Formula, Space group, System, Method, Remark, Result, measured
3R-NbSe2, -, -, rVV10, -, V/N 22.8 A^3/atom, volume = 21.62 Å³/atom (diffraction)
KLu2O6Ta, #12, -, r²SCAN, doubtful, direction-averaged hole mass mh (harmonic mean) 2.032 m0, -
HfTa2W3, #65, -, r²SCAN, -, V/N 17.2 A^3/atom, -
RbK4CuO2S, P4/mmm, -, r²SCAN, doubtful, CBM effective mass 0.76 m0, -
AsLaPt, #109, "+3% biaxial strain in the (110) plane, other dimensions held", GGA-PBEsol, -, lowest zone-center optical phonon frequency (negative if imaginary) 39.18 cm⁻¹, -
HgMg3Se4, P-43m, -, GGA-PBEsol, -, static relative permittivity 9.9, -
Ca2Au2PSb, P3m1, at 4 GPa, r²SCAN, -, electronic DOS in a window of about ±0.2 eV centered on the Fermi energy 0.070 states/eV per atom, -
Al6CuPdSr2, #38, -, AM05, -, computed bandgap 0.00 eV, -